Simulation summary

SO2 (Aea2) / PET-OMat-S+D3(BJ) (machine-learned potential) / V/N 18 Å3/atom [expt.: volume = 18.45 Å³/atom (143 K, diffraction)]
rhombohedral C4Nb2TaW (R-3m, rhombohedral), 20% unlike-species pairs, R-3m ordering / DFT-PBEsol / V/N 11 Å3/atom